| Compound | Space group | Case | Method | Remark | Result | experiment |
|---|---|---|---|---|---|---|
| MoSeS | P-3m1 | -0.8% biaxial strain in the (0001) plane | GFN1-xTB (tight binding) | doubtful: it relaxed to a cell whose proportions differ from the given one's by over 8% | mean electron effective mass 0.80 electron masses | - |
| rock-salt TiN | Fm3̄m, no. 225 | uniaxially strained by +0.8% along [111] | MEAM (force field) | - | energy relative to the unstrained cell 0.735 meV/atom; uniaxial stress, positive in tension 3.108 GPa | - |
| NbAs₂ | Pa3̄, no. 205 | - | GGA-PBE | - | density of states within about 0.4 eV of the Fermi level 1.207 states/eV per atom; energy relative to the C2/m structure 699.9 meV/atom | - |
| Ga₃PAs₂ | I4̄m2, no. 119 | - | LAK | - | mean electron effective mass 0.08 electron masses | - |
| LiIrAl₂ | Fm3̄m, no. 225 | - | MACE-MPA-0 (machine-learned potential) | without LO-TO splitting | highest zone-center phonon frequency 440 cm⁻¹ | - |
| MnSe | R3̄m, no. 166 | - | r2SCAN meta-GGA | - | largest spin moment on one atom 4.347 μB | - |
| rhombohedral Sb | - | P = 0.5 GPa | GGA-PBEsol | without LO-TO splitting | highest zone-center phonon frequency 139 cm⁻¹ | Sb (rhombohedral beta-antimony, R-3m) at ambient pressure: highest zone-centre phonon = 150.1 cm⁻¹ (Raman microscopy) |
| Ge₅SiP₆ | - | ultrathin sheet, in-plane εxx = εyy = +4.8% | HSE06+D3(BJ) | - | calculated smallest direct gap 2.021 eV | - |
| Zr₅CN₄ | C2/m, no. 12 | +1% isotropic strain within the (001) plane | MACE-MPA-0 (machine-learned potential) | - | volume 12.5 Å³ per atom | - |
| Ag₃SbAs₂Cl₂ | Fmm2, no. 42 | P = 3 GPa | RPBE | doubtful | density of states within about 0.2 eV of the Fermi level 0.260 states/eV per atom | - |
| Ga₇PAs₆ | R3, no. 146 | - | r2SCAN meta-GGA | - | calculated smallest direct gap 1.155 eV | - |
| CrO₃ | Ama2, no. 40 | uniaxially strained by +0.75% along [001] | DFT-LDA | - | volume 13.1 Å³ per atom | unstrained CrO3 (Ama2): volume = 14.71 Å³/atom (diffraction) |
| InGa₃Al₂N₆ | P3m1, no. 156 | - | GGA-PBEsol | - | volume 11.7 Å³ per atom | - |
| ordered Hf₀.₅Ti₀.₅Si | Pmc2₁, no. 26 | uniaxially strained by -3% along [010] | MACE-MPA-0 (machine-learned potential) | - | energy relative to the unstrained cell 12.86 meV/atom; uniaxial stress, positive in tension -8.593 GPa | - |
| BaPbTiSnO₆ | P4/nmm, no. 129 | - | PBE0 | doubtful: the step to a band edge, which was taken from another method's bands, may not hold here | calculated band gap 5.04 eV | - |
| TaWMo₂P₄ | P6̄m2, no. 187 | - | GGA-PBEsol | - | density 7.946 g/cm³; mean distance to the nearest neighbour 2.365 Å; lattice constant a 4.094 Å; lattice constant c 9.798 Å; mean distance from the P site to its 5 nearest neighbours 2.399 Å | - |
| NiFe | R3̄m, no. 166 | - | PET-OMat-S (machine-learned potential) | - | volume 11.2 Å³ per atom | NiFe (P4/mmm): volume = 11.49 Å³/atom (diffraction) |
| Fe₄Co₃Ni | P4/mmm, no. 123 | - | PET-OMat-S (machine-learned potential) | - | bulk modulus 168 GPa | - |
| NaCrO₂ | C2/m, no. 12 | - | PBEsol+U | - | hole mass (harmonic mean over directions) 2.237 m_e; largest spin moment on one atom 2.932 μB | - |
| ScGaN2 | Pna21 | - | GGA-PBE | - | density 4.536 g/cm³; mean distance to the nearest neighbour 2.002 Å; lattice constant a 5.855 Å; lattice constant b 6.829 Å; lattice constant c 5.226 Å; mean distance from the Ga site to its 4 nearest neighbours 1.983 Å | - |
| Nb₂InC MAX phase | - | +1.5% isotropic strain within the (112̄0) plane | WC | - | density of states within about 0.2 eV of the Fermi level 0.473 states/eV per atom | - |
| ordered GaP₀.₆As₀.₄ | R3m, no. 160 | - | PET-OMat-S (machine-learned potential) | - | lowest optical phonon at the zone centre (negative if imaginary) 46.76 cm⁻¹ | - |
| PdPtTe2 | P-3m1 | - | GGA-PBEsol | - | density of states within about 0.2 eV of the Fermi level 0.514 states/eV per atom; shear modulus (Hill average) 22.53 GPa; Young's modulus (Hill average) 63.77 GPa; elastic constant C11 160.1 GPa; elastic constant C12 121.2 GPa; elastic constant C13 95.25 GPa | - |
| Ga5AlSb6 | P3m1 | - | GGA-PBEsol | - | lattice constant a 4.330 Å; lattice constant c 21.17 Å; density 5.345 g/cm³; mean distance to the nearest neighbour 2.646 Å | - |